Simulation summary

Task: estimate the PBE+D3(BJ) result for Hf2S3Te (P3m1).
Answer: density of states within about 0.2 eV of the Fermi level 0.207 states/eV per atom

Q: What does GGA-PBEsol give for a sheet of MoSeTe (+3% biaxial strain in its plane) (remark: doubtful)?
A: The electron affinity is 4.5 eV.

Q: What does vdW-DF-cx give for magnesium germanium diarsenide (Pna2₁, No. 33)?
A: The volume is 26 Å³ per atom.

Q: What does PBE0@PBE give for a sheet of ZrAsBr (+2.4% uniaxial strain in its plane, at right angles to a shortest lattice vector) (remark: doubtful)?
A: The electron affinity is 2.8 eV.

Task: estimate the GGA-PBEsol result for LuAl₃ (P6₃/mmc, No. 194).
Answer: density of states within about 0.2 eV of the Fermi level 0.417 states/eV per atom

Task: estimate the LDA result for TiSi (Cmmm).
Answer: transverse speed of sound in a polycrystal 3.738 km/s and elastic Debye temperature 519.4 K

Q: What does GGA-PBE give for ordered Sc₀.₅Al₀.₅N (P4/mmm, No. 123) (-1% biaxial strain in the (001) plane) (remark: doubtful)?
A: The static dielectric constant is 334.

Task: estimate the GGA-PBE result for Co₆CdP₄ (P-6m2, No. 187).
Answer: largest spin moment on one atom 0.000 μB

Q: What does HSE give for In₃ScAl₂N₆ (P31m, No. 157)?
A: The computed smallest direct gap is 2.464 eV.

Task: estimate the PBE+D3(BJ) result for HgPSe₃ (C2/m, No. 12) (+2% biaxial strain in the (001) plane).
Answer: longest distance from Se to its first shell of neighbours 2.220 Å and strain normal to the (001) plane -1.426 %

Task: estimate the GGA-PBEsol result for Zr₂MoRu₃Si₃ (Amm2, No. 38) (-0.75% biaxial strain in the (001) plane).
Answer: computed band gap 0.0 eV

Q: What does GGA-PBE give for Pb₆SnS₇ (R-3, No. 148) (remark: doubtful)?
A: The mean electron effective mass is 0.15 electron masses.

Q: What does GGA-PBE give for smithsonite (zinc(II) carbonate) (R-3c, No. 167) (at 5 GPa)?
A: The volume is 9 Å³ per atom.
In the lab, ZnCO3 (R-3c) at ambient pressure shows a volume of 9.39 Å³/atom (diffraction).

Task: estimate the GGA-PBEsol result for VReS₂Se₂ (P-6m2, No. 187).
Answer: density of states within about 0.2 eV of the Fermi level 0.669 states/eV per atom, spin polarisation near the Fermi level -21.77 % and largest spin moment on one atom 0.932 μB

Q: What does GGA-PBE give for Ba₂ZnTeO₆ (Fm-3m, No. 225)?
A: The computed band gap is 0.8 eV.
Experiment gives Ba2ZnTeO6 (12-layer polytype, R-3m) a band gap of 3.52 eV (powder, UV-visible absorption).

Task: estimate the rigid-ion Morse (force field) result for GeZr₂O₆ (C222, No. 21).
Answer: shear modulus (Hill average) 7.88 GPa, Young's modulus (Hill average) 22.93 GPa, Poisson's ratio (Hill average) 0.456, longitudinal speed of sound in a polycrystal 5.968 km/s, transverse speed of sound in a polycrystal 1.701 km/s and elastic Debye temperature 200.8 K